With optB86b-vdW, we obtain for NaCl-type strontium sulfide a ΔE_f of -2.31 eV per atom. In experiments on it, the formation enthalpy is -2.348 eV/atom (298 K).

Calculations on CrB-type YSi [Cmcm] with vdW-DF3-opt2 yield a ΔE_f of -0.89 eV per atom. In experiments on it, the formation enthalpy is -135 kJ/mol, or -0.698 eV/atom (298 K).

Calculations on orthorhombic Ba₅In₄Te₄S₇ [Imm2] with revPBE+D3 yield a ΔE_f of -1.35 eV per atom.

Calculations on CoTiO3 [R-3] with LDA yield a ΔE_f of -2.36 eV per atom. When it is measured, the formation enthalpy is -1208 kJ/mol (298 K, Kubaschewski's thermochemical tables).

With r²SCAN-L, we obtain for defect chalcopyrite mercury gallium selenide [I4̄] a ΔE_f of -0.56 eV per atom.

Calculations on B1 sodium chloride with BEEF-vdW yield a ΔE_f of -1.98 eV per atom. Experiment gives it a formation enthalpy of -2.1306 eV/atom (298.15 K).

Calculations on Tm2CdS4 [Fd-3m] with LDA yield a ΔE_f of -1.73 eV per atom.

Calculations on cubic praseodymium dihydride (PrH₂) [Fm3̄m] with revTPSS yield a ΔE_f of -0.69 eV per atom. In the lab, it shows a formation enthalpy of -49.8 kcal/mol (from dissociation pressures).

Calculations on inverse spinel cobalt ferrite [Imma] with PBE yield a ΔE_f of -1.16 eV per atom. In the lab, CoFe2O4 (Fd-3m) shows a formation enthalpy of -1089 kJ/mol, or -1.6119 eV/atom (298 K).

Calculations on tetragonal thallium selenoiodide (Tl₆SeI₄) [P4/mnc] with BLYP (remark: it relaxed far from the starting structure) yield a ΔE_f of -0.69 eV per atom. In experiments on it, the formation enthalpy is -609.7 kJ/mol (298 K, EMF).

Calculations on rhombohedral indium monoselenide with r²SCANh yield a ΔE_f of -0.72 eV per atom. When InSe (R3m) is measured, the formation enthalpy is -118 kJ/mol (rhombohedral, 298 K).

Calculations on rutile iridium oxide with r²SCAN+rVV10, corrected for spin-orbit coupling yield a ΔE_f of -1.02 eV per atom. In experiments on IrO2 (P42/mnm), the formation enthalpy is -243 kJ/mol (298 K, Barin thermochemical tables).

With LAK, we obtain for NaCl-type strontium selenide a ΔE_f of -2.30 eV per atom. As measured, it has a formation enthalpy of -385.8 kJ/mol (298 K).

Calculations on LaIn3 [Pm-3m] with HSE06 yield a ΔE_f of -0.58 eV per atom. Experimentally, LaIn3 (Pm-3m) has a formation enthalpy of -49.94 kcal/mol (AuCu3 type, 298 K, DTA).

With SCAN, we obtain for cubic Cd₄As₂Br₃ [Pa3̄] a ΔE_f of -0.60 eV per atom.

Calculations on cubic barium hexaboride (BaB₆) [Pm3̄m] with revTPSS yield a ΔE_f of -0.46 eV per atom. Experiment gives it a formation enthalpy of -0.493 eV/atom (298 K).

Calculations on hexagonal cerium(III) oxide with r²SCAN+U yield a ΔE_f of -3.77 eV per atom. When Ce2O3 (P-3m1) is measured, the formation enthalpy is -429.31 kcal/mol (hexagonal, 298.15 K, oxygen bomb calorimetry).

With BEEF-vdW, we obtain for tetragonal PdPb₂ [I4/mcm] a ΔE_f of -0.19 eV per atom.

With vdW-DF2, we obtain for rocksalt tantalum carbide a ΔE_f of -0.43 eV per atom. In the lab, TaC (Fm-3m) shows a formation enthalpy of -144.1 kJ/mol (298 K).

Calculations on Heusler Pd₂TiIn with revTPSS yield a ΔE_f of -0.62 eV per atom.

With r²SCANh, we obtain for trigonal cesium hexafluorohafnate (Cs₂HfF₆) [P3̄m1] a ΔE_f of -3.75 eV per atom.

Calculations on orthorhombic YCu₂ [Imma] with MACE-MPA-0 (a learned potential that was trained on PBE), at its own relaxed structure and not DFT's yield a ΔE_f of -0.27 eV per atom.

With optB88-vdW, we obtain for Sr2CdGe2OS6 [P-421m] a ΔE_f of -1.34 eV per atom.

Calculations on monoclinic Li₃NiCoMnO₆ [C2] with HSEsol yield a ΔE_f of -1.89 eV per atom.